| Compound | Space group | System | Method | Remark | Result | measured |
|---|---|---|---|---|---|---|
| orthorhombic barium monoferrite | Cmc21, No. 36 | - | HSE06 | - | calculated minimum vertical gap between the valence and conduction bands 4.69 eV; density ρ 4.76 g/cm³; formation energy ΔE_cp relative to the most competing phases -46 meV/atom | density 4.806 g/cm³ (orthorhombic, X-ray density, XRD Rietveld refinement) |
| tetragonal Sr4Bi2O | I4/mmm, No. 139 | - | r2SCAN0 | - | calculated minimum vertical gap between the valence and conduction bands 2.47 eV; density ρ 5.94 g/cm³; formation energy ΔE_cp relative to the most competing phases -68 meV/atom | - |
| orthorhombic AgZn3GaS5 | C2221, No. 20 | - | HSE06 | - | calculated minimum vertical gap between the valence and conduction bands 2.78 eV | - |
| monoclinic Sr2Pt3O8 | C2/m, No. 12 | without spin polarization | r²SCAN | - | calculated minimum vertical gap between the valence and conduction bands 1.53 eV | - |
| hexagonal Ca5P3H | P63/mcm, No. 193 | - | HSE06 | - | calculated minimum vertical gap between the valence and conduction bands 1.38 eV | - |
| tetragonal lithium indate | - | - | HSE06 | - | calculated minimum vertical gap between the valence and conduction bands 4.10 eV | - |
| monoclinic BiInSe3 | P21/m, No. 11 | - | HSE06 | - | calculated minimum vertical gap between the valence and conduction bands 1.62 eV; calculated band gap in the presence of spin-orbit coupling 0.99 eV | BiInSe3 (alloy, R-3m): band gap 0.85 eV (film, optical) |
| Tl3PmS3 | P21/m | - | HSE06 | 4f levels left out | calculated minimum vertical gap between the valence and conduction bands 2.16 eV; calculated band gap in the presence of spin-orbit coupling 1.58 eV | - |
| Sr2RhNbO6 | R-3 | - | HSE06 | - | calculated minimum vertical gap between the valence and conduction bands 2.92 eV | - |
| Sr2La2Cr3MoO12 | C2/m | - | HSE06 | - | calculated minimum vertical gap between the valence and conduction bands 1.47 eV | - |
| orthorhombic Al2VO5 | Cmcm, No. 63 | - | HSE06 | - | calculated minimum vertical gap between the valence and conduction bands 2.27 eV; density ρ 3.85 g/cm³; formation energy ΔE_cp relative to the most competing phases 27 meV/atom | - |
| cubic AgAlCr4S8 | F-43m, No. 216 | - | HSE06 | - | calculated minimum vertical gap between the valence and conduction bands 2.38 eV; density ρ 3.87 g/cm³; formation energy ΔE_cp relative to the most competing phases -22 meV/atom | - |